Simulation summary

crystal	symmetry	theory	remark	result	experiment
rock-salt SnTe	Fm$\bar{3}$m, No. 225	PBEsol	-	shear modulus (Hill average) 30.92 GPa; Young's modulus (Hill average) 76.21 GPa; elastic constant C11 137.2 GPa; elastic constant C12 2.61 GPa; elastic constant C44 17.26 GPa; Poisson's ratio (Hill average) 0.232	shear modulus 20.8 GPa (isotropic average of measured elastic constants), Young's modulus 51.2 GPa (ultrasonic pulse echo), C11 112.5 GPa (298 K), C12 7.5 GPa (298 K), C44 11.72 GPa (298 K), Poisson's ratio 0.3 (ultrasonic pulse echo)
LaAuZn$_2$Ga	Imm2, No. 44	PET-OMat-S (machine-learned potential)	-	shear modulus (Hill average) 23.54 GPa; Young's modulus (Hill average) 64.00 GPa; Poisson's ratio (Hill average) 0.359; longitudinal speed of sound in a polycrystal 3.521 km/s; transverse speed of sound in a polycrystal 1.650 km/s; elastic Debye temperature 201.8 K	-
CaZn2O3	P31m	PET-OMAD-S (machine-learned potential)	-	shear modulus (Hill average) 27.39 GPa; Young's modulus (Hill average) 76.08 GPa; elastic constant C11 153.8 GPa; elastic constant C12 100.8 GPa; elastic constant C13 94.02 GPa; elastic constant C33 144.2 GPa	-
Sn$_2$CSi$_5$	Cmm2, No. 35	PBEsol	-	shear modulus (Hill average) 43.53 GPa; Young's modulus (Hill average) 111.9 GPa; Poisson's ratio (Hill average) 0.285; Vickers hardness (empirical estimate) 6.574 GPa; longitudinal speed of sound in a polycrystal 6.013 km/s; transverse speed of sound in a polycrystal 3.295 km/s	-
Li$_2$Ba$_2$SbBi	P$\bar{6}$m2, No. 187	SevenNet-l3i5 (machine-learned potential)	-	shear modulus (Hill average) 13.29 GPa; Young's modulus (Hill average) 35.06 GPa; elastic constant C11 52.53 GPa; elastic constant C12 21.87 GPa; elastic constant C13 26.58 GPa; elastic constant C33 38.03 GPa	-
Pb3SeTe2	P-3m1	r²SCAN	-	shear modulus (Hill average) 26.95 GPa; Young's modulus (Hill average) 67.35 GPa; elastic constant C11 79.08 GPa; elastic constant C12 21.98 GPa; elastic constant C13 33.86 GPa	-
ZrHfPt	P4/nmm, No. 129	PET-OMat-S (machine-learned potential)	-	shear modulus (Hill average) 50.65 GPa; Young's modulus (Hill average) 135.9 GPa; elastic constant C11 224.2 GPa; elastic constant C12 125.1 GPa; elastic constant C13 118.3 GPa; elastic constant C33 153.3 GPa	-
MoPt2Ag	P4/mmm	SevenNet-l3i5 (machine-learned potential)	-	shear modulus (Hill average) 50.71 GPa; Young's modulus (Hill average) 139.0 GPa; elastic constant C11 302.6 GPa; elastic constant C12 96.95 GPa; elastic constant C13 137.4 GPa; elastic constant C33 259.5 GPa	-
Cu$_3$ScAl$_2$O$_6$	C2/m, No. 12	PET-MAD-S 1.6 (machine-learned potential)	-	shear modulus (Hill average) 74.69 GPa; Young's modulus (Hill average) 195.1 GPa; highest zone-centre vibration of the computed cell 738.5 cm⁻¹; energy of mixing from CuAlO2 and CuScO2 in the R-3m structure 38.05 meV/atom; Poisson's ratio (Hill average) 0.306; longitudinal speed of sound in a polycrystal 7.355 km/s	-
CuInSTe	I212121	r²SCAN	-	shear modulus (Hill average) 23.23 GPa; Young's modulus (Hill average) 61.61 GPa; Poisson's ratio (Hill average) 0.326; longitudinal speed of sound in a polycrystal 4.046 km/s; transverse speed of sound in a polycrystal 2.056 km/s	-
Al6P3AsSb2	P3m1	PBEsol	-	shear modulus (Hill average) 33.91 GPa; Young's modulus (Hill average) 87.43 GPa; elastic constant C11 115.8 GPa; elastic constant C12 49.76 GPa; elastic constant C13 36.81 GPa; elastic constant C33 144.2 GPa	-
Ag$_2$NiSi	P6$_3$/mmc, No. 194	MACE-MPA-0 (machine-learned potential)	-	shear modulus (Hill average) 36.93 GPa; Young's modulus (Hill average) 98.69 GPa; elastic constant C11 163.9 GPa; elastic constant C12 101.3 GPa; elastic constant C13 76.62 GPa; elastic constant C33 105.9 GPa	-
TaNb5C3	Cm	PET-OMAD-S (machine-learned potential)	-	shear modulus (Hill average) 106.0 GPa; Young's modulus (Hill average) 275.6 GPa; highest zone-centre vibration of the computed cell 641.9 cm⁻¹; energy of mixing from Nb2C and Ta2C in the P-31m structure -2.826 meV/atom; Poisson's ratio (Hill average) 0.300; longitudinal speed of sound in a polycrystal 6.373 km/s	-
PtAl$_7$	P2/m, No. 10	EAM (force field)	-	shear modulus (Hill average) 39.37 GPa; Young's modulus (Hill average) 102.7 GPa; Poisson's ratio (Hill average) 0.304; longitudinal speed of sound in a polycrystal 5.277 km/s; transverse speed of sound in a polycrystal 2.800 km/s; elastic Debye temperature 370.7 K	-
CdZn$_5$SSe$_5$	Cm, No. 8	Stillinger-Weber (force field)	-	shear modulus (Hill average) 31.96 GPa; Young's modulus (Hill average) 83.18 GPa; Poisson's ratio (Hill average) 0.301; longitudinal speed of sound in a polycrystal 4.653 km/s; transverse speed of sound in a polycrystal 2.482 km/s; elastic Debye temperature 289.8 K	-
TiPt$_5$	Cmmm, No. 65	SevenNet-l3i5 (machine-learned potential)	-	shear modulus (Hill average) 64.08 GPa; Young's modulus (Hill average) 175.9 GPa; Poisson's ratio (Hill average) 0.373; longitudinal speed of sound in a polycrystal 4.158 km/s; transverse speed of sound in a polycrystal 1.873 km/s; elastic Debye temperature 252.2 K	-
InBiS$_2$	R$\bar{3}$m, No. 166	PBEsol	-	shear modulus (Hill average) 22.64 GPa; Young's modulus (Hill average) 57.50 GPa; elastic constant C11 85.18 GPa; elastic constant C12 27.58 GPa; elastic constant C13 32.97 GPa; elastic constant C33 40.93 GPa	-
InBiSnS	R3m, No. 160	PET-OMat-S (machine-learned potential)	-	shear modulus (Hill average) 8.46 GPa; Young's modulus (Hill average) 22.73 GPa; elastic constant C11 51.63 GPa; elastic constant C12 39.10 GPa; elastic constant C13 9.59 GPa; elastic constant C33 26.51 GPa	-
NiAuIn	Imma, No. 74	MACE-MPA-0 (machine-learned potential)	-	shear modulus (Hill average) 40.36 GPa; Young's modulus (Hill average) 105.7 GPa; Poisson's ratio (Hill average) 0.310; longitudinal speed of sound in a polycrystal 3.681 km/s; transverse speed of sound in a polycrystal 1.931 km/s; elastic Debye temperature 241.2 K	-
CaGd$_2$InS	P4/mmm, No. 123	SevenNet-0 (machine-learned potential)	not the ground state	shear modulus (Hill average) 21.28 GPa; Young's modulus (Hill average) 57.53 GPa; elastic constant C11 144.6 GPa; elastic constant C12 37.86 GPa; elastic constant C13 27.71 GPa; elastic constant C33 113.6 GPa	-
Mg2HfZrPt4	P4/mmm	PET-MAD-S 1.6 (machine-learned potential)	-	shear modulus (Hill average) 18.52 GPa; Young's modulus (Hill average) 53.27 GPa; elastic constant C11 183.4 GPa; elastic constant C12 105.6 GPa; elastic constant C13 139.2 GPa; elastic constant C33 153.5 GPa	-
MgHgZnCdTe4	Cm	PET-OMat-S (machine-learned potential)	-	shear modulus (Hill average) 14.51 GPa; Young's modulus (Hill average) 38.35 GPa; highest zone-centre vibration of the computed cell 245.0 cm⁻¹; energy of mixing from MgHgZn2Te4 and MgHgCd2Te4 in the Cm structure 4.682 meV/atom; Poisson's ratio (Hill average) 0.321; longitudinal speed of sound in a polycrystal 3.157 km/s	-
CaRu$_3$SnGe	P$\bar{6}$m2, No. 187	HSE06	doubtful	shear modulus (Hill average) 66.71 GPa; Young's modulus (Hill average) 171.7 GPa; elastic constant C11 182.9 GPa; elastic constant C12 71.41 GPa; elastic constant C13 118.0 GPa; elastic constant C33 300.6 GPa	-
Cu$_2$Ga$_4$As$_2$Se$_3$S	C2, No. 5	PET-MAD-S 1.6 (machine-learned potential)	-	shear modulus (Hill average) 33.28 GPa; Young's modulus (Hill average) 85.27 GPa; highest zone-centre vibration of the computed cell 302.5 cm⁻¹; energy of mixing from CuGa2AsSe2 and CuGa2AsS2 in the I-4m2 structure 0.252 meV/atom; Poisson's ratio (Hill average) 0.281; longitudinal speed of sound in a polycrystal 4.558 km/s	-